First-principles data

## Sc₆BSnSi [P6̄, No. 174]
WC results
density of states within about 0.2 eV of the Fermi energy: 1.532 states/eV per atom

## In3Ga3Al2As8 [P3m1], +1.2% biaxial strain in the (0001) plane
PET-OMat-S (machine-learned potential) results
E(ε) − E(0): 2.839 meV atom⁻¹
⟨σ∥⟩ (tension positive): 1.423 GPa

## Cd₂ZnSe₃ [I4̄m2, No. 119]
PBE0@PBE results
calculated Eg^dir: 2.157 eV
lab value: Cd2ZnSe3 (alloy, P63mc): band gap 1.99 eV (295 K, photoluminescence)

## ordered Ga₀.₂Al₀.₈P₀.₈As₀.₂ [R3m, No. 160], at 6 GPa
r²SCAN results
electron effective mass m*: 0.32 m0

## B₆N₅P [Cm, No. 8], +2% biaxial strain in the (010) plane
GFN1-xTB (tight binding) results
remark: doubtful
electron effective mass m*: 3.50 m0

## BAl5N5P [P3m1]
PET-OMAD-S (machine-learned potential) results
G_VRH: 110.5 GPa
E_Hill: 275.0 GPa
C11: 353.1 GPa
C12: 114.3 GPa
C13: 79.28 GPa
C33: 360.0 GPa

## Ag₂MgPb [P6₃/mmc, No. 194]
GGA-PBEsol results
cell volume per atom: 22.1 Å³/atom

## PbSnC₂ [P3m1, No. 156]
GGA-PBEsol results
remark: doubtful
C44: 61.82 GPa
VRH Poisson's ratio: 0.243
polycrystalline longitudinal sound velocity: 4.963 km s⁻¹
aggregate shear-wave velocity VS: 2.891 km s⁻¹
θD^el: 370.9 K

## SbVSe₄ [P6̄m2, No. 187], +1% biaxial strain in the (0001) plane
PBE+D3(BJ) results
cell volume per atom: 22.6 Å³/atom

## W₃GeSi₅ [Cm, No. 8], +3% shear strain between [001] and [010]
GGA-PBE results
remark: doubtful
density of states within about 0.2 eV of the Fermi energy: 0.118 states/eV per atom

## Hg2Mn3O8 [C2/m]
GGA-PBEsol results
remark: doubtful
hole effective mass (harmonic mean over directions): 4.699 m0

## ordered AlP₀.₂₅As₀.₇₅ [P3m1, No. 156]
SevenNet-0 (machine-learned potential) results
lowest Γ-point phonon frequency excluding acoustic modes (imaginary reported as negative): 62.96 cm^-1